DFT results

When BaZnSn2F8 (P-1) is calculated with r2SCAN+rVV10, the first-order pressure coefficient of the electronic gap is -109 meV/GPa, the computed hydrostatic deformation potential of the gap (dE_g/dlnV) is 3.64 eV, the computed volume deformation potential of the minimum direct band gap is 3.04 eV and the bulk modulus under hydrostatic loading is 33.3 GPa. When BaBOF3 (P21/c) is calculated with r²SCAN, the first-order pressure coefficient of the electronic gap is 226 meV/GPa, the computed hydrostatic deformation potential of the gap (dE_g/dlnV) is -10.5 eV, the computed volume deformation potential of the minimum direct band gap is -11.7 eV and the bulk modulus under hydrostatic loading is 46.3 GPa. We ran r²SCAN on RbInMo2O8 (P-3m1) and found that its first-order pressure coefficient of the electronic gap is 23.8 meV/GPa, its computed hydrostatic deformation potential of the gap (dE_g/dlnV) is -0.65 eV, its computed volume deformation potential of the minimum direct band gap is -0.65 eV and its bulk modulus under hydrostatic loading is 27.2 GPa. We ran r²SCAN on BaZn2V2O8 (R-3) and found that its first-order pressure coefficient of the electronic gap is 8.1 meV/GPa, its computed hydrostatic deformation potential of the gap (dE_g/dlnV) is -0.53 eV, its computed volume deformation potential of the minimum direct band gap is -0.45 eV and its bulk modulus under hydrostatic loading is 66.1 GPa. We ran r2SCAN+U on melilite-type Ba2FeGe2O7 and found that its first-order pressure coefficient of the electronic gap is -4.0 meV/GPa, its computed hydrostatic deformation potential of the gap (dE_g/dlnV) is 0.32 eV, its computed volume deformation potential of the minimum direct band gap is 0.27 eV, its fractional change in magnetic moment per fractional change in volume is 0.02 and its bulk modulus under hydrostatic loading is 80.2 GPa. When SrWF6 (P-1) is calculated with r2SCAN+U, the first-order pressure coefficient of the electronic gap is 24.7 meV/GPa, the computed hydrostatic deformation potential of the gap (dE_g/dlnV) is -0.52 eV, the fractional change in magnetic moment per fractional change in volume is -0.01 and the bulk modulus under hydrostatic loading is 21.0 GPa. We ran r²SCAN on ZnMnCr4Se8 (F-43m) and found that its first-order pressure coefficient of the electronic gap is 16.0 meV/GPa, its computed hydrostatic deformation potential of the gap (dE_g/dlnV) is -1.23 eV, its computed volume deformation potential of the minimum direct band gap is -1.50 eV, its fractional change in magnetic moment per fractional change in volume is 0.36 and its bulk modulus under hydrostatic loading is 76.6 GPa. When Sc2V3O8 (P-1) is calculated with r2SCAN+U, the first-order pressure coefficient of the electronic gap is -0.2 meV/GPa, the computed hydrostatic deformation potential of the gap (dE_g/dlnV) is 0.04 eV, the computed volume deformation potential of the minimum direct band gap is 0.39 eV, the fractional change in magnetic moment per fractional change in volume is 0.35 and the bulk modulus under hydrostatic loading is 187 GPa. We ran r²SCAN on La2ZnPdO6 (P21/c) and found that its first-order pressure coefficient of the electronic gap is 19.8 meV/GPa, its computed hydrostatic deformation potential of the gap (dE_g/dlnV) is -3.13 eV, its computed volume deformation potential of the minimum direct band gap is -3.17 eV and its bulk modulus under hydrostatic loading is 158 GPa. When Sr6NiRu2O12 (C2/m) is calculated with r2SCAN+U, the first-order pressure coefficient of the electronic gap is -20.7 meV/GPa, the computed hydrostatic deformation potential of the gap (dE_g/dlnV) is 2.62 eV, the fractional change in magnetic moment per fractional change in volume is 0.22 and the bulk modulus under hydrostatic loading is 126 GPa. When V2OF5 (P1) is calculated with r2SCAN+U, the first-order pressure coefficient of the electronic gap is -37.8 meV/GPa, the computed hydrostatic deformation potential of the gap (dE_g/dlnV) is 0.85 eV, the computed volume deformation potential of the minimum direct band gap is 0.84 eV, the fractional change in magnetic moment per fractional change in volume is 0.03 and the bulk modulus under hydrostatic loading is 22.5 GPa. We ran r²SCAN on YRuO4 (P21/c) and found that its first-order pressure coefficient of the electronic gap is -4.4 meV/GPa, its computed hydrostatic deformation potential of the gap (dE_g/dlnV) is 0.74 eV, its computed volume deformation potential of the minimum direct band gap is 0.74 eV, its fractional change in magnetic moment per fractional change in volume is 0.30 and its bulk modulus under hydrostatic loading is 167 GPa. When SrAu2Se2 (I41/amd) is calculated with r2SCAN+rVV10, the first-order pressure coefficient of the electronic gap is -90.4 meV/GPa, the computed hydrostatic deformation potential of the gap (dE_g/dlnV) is 3.40 eV, the computed volume deformation potential of the minimum direct band gap is 1.26 eV and the bulk modulus under hydrostatic loading is 37.6 GPa. When TlScMo2O8 (P-3m1) is calculated with r²SCAN, the first-order pressure coefficient of the electronic gap is -207 meV/GPa, the computed hydrostatic deformation potential of the gap (dE_g/dlnV) is 6.92 eV, the computed volume deformation potential of the minimum direct band gap is 6.81 eV and the bulk modulus under hydrostatic loading is 33.4 GPa. When Gd2GeO5 (P21/c) is calculated with r²SCAN, the first-order pressure coefficient of the electronic gap is 32.4 meV/GPa, the computed hydrostatic deformation potential of the gap (dE_g/dlnV) is -3.30 eV, the computed volume deformation potential of the minimum direct band gap is -3.30 eV, the fractional change in magnetic moment per fractional change in volume is 0.01 and the bulk modulus under hydrostatic loading is 102 GPa. When Sr2GeSe2S2 (P21/m) is calculated with r2SCAN+rVV10, the first-order pressure coefficient of the electronic gap is -44.1 meV/GPa, the computed hydrostatic deformation potential of the gap (dE_g/dlnV) is 1.72 eV, the computed volume deformation potential of the minimum direct band gap is 0.23 eV and the bulk modulus under hydrostatic loading is 38.9 GPa. We ran r²SCAN on AuRhS2 (R-3m) and found that its first-order pressure coefficient of the electronic gap is -3.1 meV/GPa, its computed hydrostatic deformation potential of the gap (dE_g/dlnV) is 0.33 eV, its computed volume deformation potential of the minimum direct band gap is 0.26 eV and its bulk modulus under hydrostatic loading is 107 GPa. When Rb2NaVF6 (R-3m) is calculated with r2SCAN+U, the first-order pressure coefficient of the electronic gap is -11.6 meV/GPa, the computed hydrostatic deformation potential of the gap (dE_g/dlnV) is 0.56 eV, the computed volume deformation potential of the minimum direct band gap is 0.35 eV, the fractional change in magnetic moment per fractional change in volume is 0.02 and the bulk modulus under hydrostatic loading is 47.9 GPa. We ran r2SCAN+rVV10 on PtTeSe4 (C2/m) and found that its first-order pressure coefficient of the electronic gap is -83.8 meV/GPa, its computed hydrostatic deformation potential of the gap (dE_g/dlnV) is 2.56 eV, its computed volume deformation potential of the minimum direct band gap is 2.88 eV and its bulk modulus under hydrostatic loading is 30.6 GPa. We ran r²SCAN on La3(BO3)S3 (P-1) and found that its first-order pressure coefficient of the electronic gap is -18.6 meV/GPa, its computed hydrostatic deformation potential of the gap (dE_g/dlnV) is 1.59 eV, its computed volume deformation potential of the minimum direct band gap is 1.56 eV and its bulk modulus under hydrostatic loading is 85.5 GPa. We ran r²SCAN on stannite-type Cu2ZnSnS4 and found that its first-order pressure coefficient of the electronic gap is 38.5 meV/GPa, its computed hydrostatic deformation potential of the gap (dE_g/dlnV) is -2.98 eV, its computed volume deformation potential of the minimum direct band gap is -2.98 eV and its bulk modulus under hydrostatic loading is 77.4 GPa. In experiments on Cu2ZnSnS4 (ordered kesterite, I-4), the bulk modulus is 74 GPa (300 K, high-pressure powder XRD). When TaIrCuGa (F-43m) is calculated with r²SCAN, the first-order pressure coefficient of the electronic gap is 4.7 meV/GPa, the computed hydrostatic deformation potential of the gap (dE_g/dlnV) is -1.05 eV, the computed volume deformation potential of the minimum direct band gap is -1.30 eV and the bulk modulus under hydrostatic loading is 225 GPa. When SrGaSbO (P63mc) is calculated with r²SCAN, the first-order pressure coefficient of the electronic gap is 2.7 meV/GPa, the computed hydrostatic deformation potential of the gap (dE_g/dlnV) is -0.14 eV, the computed volume deformation potential of the minimum direct band gap is -3.40 eV and the bulk modulus under hydrostatic loading is 51.0 GPa. When MgTi2(PO4)3 (R-3c) is calculated with r2SCAN+U, the first-order pressure coefficient of the electronic gap is -0.7 meV/GPa, the computed hydrostatic deformation potential of the gap (dE_g/dlnV) is 0.09 eV, the computed volume deformation potential of the minimum direct band gap is 0.09 eV, the fractional change in magnetic moment per fractional change in volume is 0.45 and the bulk modulus under hydrostatic loading is 134 GPa.